First-principles data

r2SCAN+rVV10 run on Cu2CdSiSe4 (Pmn21), (010) surface finished: γ_surf = 0.3 J/m2
r2SCAN+rVV10 run on Cu2InGaTe2Se2 (001) (C2) finished: γ_surf = 0.5 J/m2
r2SCAN meta-GGA run on Ni3Ga (Pm-3m) finished: total magnetic moment per atom = 0.2 μ_B/atom; vs experimental value: Ni3Ga (Pm-3m): saturation moment per atom 0.122 μB (doped with 1 at.% Fe; printed per Fe atom, magnetization)
r2SCAN meta-GGA run on Mg3Ag7In2 (100) (I4/mmm) finished: γ_surf = 0.8 J/m2
r2SCAN meta-GGA run on Cu2InAlTe4 (I-4) finished: ΔE_f = -0.4 eV per atom
r2SCAN meta-GGA run on LiPd5Bi2 (100) (Pmma) (remark: on the LiPd2Bi side of (100), next to Pd) finished: r2SCAN activation energy for dissociation of adsorbed CH4 = 1.00 eV, r2SCAN CH4(g) dissociative chemisorption barrier = 0.906 eV, final-state energy for CH4 dissociation onto adjacent sites (r2SCAN) = 0.56 eV, r2SCAN transition-state energy for CH4 dissociation = 0.91 eV
the study of adsorption in BEEF-vdW (on RPBE's structures) run on Au2ZrGa (110) (Fm-3m), slab: large finished: BEEF-vdW error estimate for E_ads(H) = 0.25 eV
r2SCAN meta-GGA run on Ti3Co5 (Cmmm) finished: elongation ratio of the Wulff shape = 1, flatness of the equilibrium crystal shape = 1.013, mean specific surface energy of the Wulff polyhedron = 2.43 J/m2, 5 nm particle formation energy = -0.038 eV per atom, sphericity (Wulff construction) = 0.95
r2SCAN meta-GGA run on Sc3FeGe3 (20-1) (C2/m) finished: ΔE_ads of undissociated NH3 at the r²SCAN level = -1.08 eV
r2SCAN meta-GGA run on Ta3Co3C (Fd-3m), (111) surface finished: γ_surf = 2.5 J/m2
HSE06 hybrid DFT run on Li2MnBr6 (R-3) finished: calculated smallest valence-to-conduction band separation at the same k-point = 1.59 eV
band alignment in G0W0 (on r2SCAN's bands) run on MgGa2GeN4 (I-42m), (110) surface (remark: from the mean of two faces 0.9 eV apart) finished: ionisation energy of the most stable surface (G₀W₀) = 7.06 eV, E_vac − E_CBM (G_0W_0) = 3.26 eV
r2SCAN meta-GGA run on Ti3B2 (P4/mbm), species: O2 finished: energy liberated on incorporation of O2 = 12.30 eV per molecule, first-step gravimetric O2 capacity = 2.4 %
r2SCAN meta-GGA run on Sc3Mg4Al (Immm), (001) surface (remark: on the ScMg side of (001), next to Sc) finished: r2SCAN activation energy for dissociation of adsorbed H2 = 0.07 eV, r2SCAN transition-state energy for H2 dissociation = -0.28 eV
r2SCAN meta-GGA run on Tl4GeS4 (Cc) finished: ΔE_f = -0.5 eV per atom
r2SCAN meta-GGA run on 6-MnP4 (P-1) finished: atomic volume = 14 A^3/atom; vs experimental value: volume 14.60 Å³/atom (diffraction)
r2SCAN+rVV10 run on Cd2Sn2As3P (C2), (001) surface (remark: about 0.4 eV more on a face of like energy) finished: electron affinity (semilocal DFT) = 4.57 eV, semilocal ionization energy = 4.75 eV
r2SCAN meta-GGA run on AsSe2 (C2) finished: total magnetic moment per atom = 0.0 μ_B/atom
r2SCAN+rVV10 run on KFeAs2O7 (P-1) finished: D_calc = 3.88 g/cm³, E_compound − E_competing phases = -19 meV per atom, cohesive energy = 4.53 eV per atom; vs experimental value: density 3.799 g/cm³ (single crystal, calculated from X-ray cell, X-ray diffraction)
r2SCAN meta-GGA run on Sc3ZnGa2 (Cmcm) finished: total magnetic moment per atom = 0.2 μ_B/atom
HSE06 hybrid DFT run on Ca3WO6 (P2_1/c) finished: calculated smallest valence-to-conduction band separation at the same k-point = 4.91 eV, calculated band gap with SOC = 4.66 eV; vs experimental value: band gap 3.6 eV (powder, diffuse reflectance)
r2SCAN meta-GGA run on Nb6InAl (Pm-3), (211) surface finished: γ_surf = 2.0 J/m2
r2SCAN meta-GGA run on Sc6Ni2In (Immm) finished: total magnetic moment per atom = 0.0 μ_B/atom
r2SCAN+rVV10 run on oP10-FeB4 finished: elastic shear modulus = 208 GPa, Young's modulus (Y) = 502 GPa